Computed values

Calculations on hexagonal VCoSi (#189) with PET-OMat-S (machine-learned potential) yield a Voigt–Reuss–Hill shear modulus of 99.03 GPa, an aggregate Young's modulus Y (VRH) of 253.8 GPa, an elastic tensor component C11 of 316.9 GPa, an elastic tensor component C12 of 114.9 GPa, an elastic tensor component C13 of 154.6 GPa and an elastic tensor component C33 of 261.5 GPa.
Calculations on orthorhombic HfZr3Ti2N6 (#38) (+3% biaxial strain in the (001) plane) with MACE-MPA-0 (machine-learned potential) yield an average volume per atom of 12 Å³/atom.
Calculations on rhombohedral Al2NiAg (#160) (on the lattice of Co2NiAg) with r2SCAN yield a mean density of states in a window of roughly ±0.2 eV centred on EF of 0.355 states/eV per atom and a mean Fermi velocity ⟨vF⟩ of 6.289 10⁵ m/s.
With PBE, we obtain for tetragonal Li2BiAsO6 (#83) (at 6 GPa) a lattice parameter a of 5.264 Å, a cell parameter along the c axis of 3.955 Å, a density of 5.966 g/cm3, a mean nearest-neighbour distance of 1.972 Å and an average distance from the As site to its 6 nearest neighbors of 1.877 Å.
Calculations on orthorhombic TaTiSi2 (#65) with LAK (remark: doubtful: it includes the strain energy of another functional's geometry) yield a formation energy from the elements of -0.3 eV per atom.
With LDA, we obtain for WMoSe3Te (P3m1) a calculated energy band gap of 0.7 eV.
With RPBE, we obtain for Mg2Hg3Te5 (Imm2) a formation energy from the elements of -0.6 eV per atom.
With PBEsol, we obtain for rhombohedral Cd2STe (#160) (+3% uniaxial strain along [1-100]) a calculated energy band gap of 0.0 eV.
Calculations on ZrTiSe4 (P2/m) (-1.2% biaxial strain in the (100) plane) with PBE+D3(BJ) yield an average volume per atom of 22 Å³/atom. Measurements on unstrained ZrTiSe4 (P2/m) find a volume of 23.13 Å³/atom (diffraction).
Calculations on trigonal Nb3W2Mo (#156) (+0.8% uniaxial strain along [11-20]) with optB88-vdW yield an average volume per atom of 17 Å³/atom.
Calculations on tetragonal WMoO5 (#107) with PBE yield an average volume per atom of 18 Å³/atom.
Calculations on Ge2N2O (Cmc21) (-3% biaxial strain in the (010) plane) with PBE yield an average volume per atom of 14 Å³/atom. Experimentally, unstrained Ge2N2O (Cmc21) has a volume of 13.68 Å³/atom (diffraction).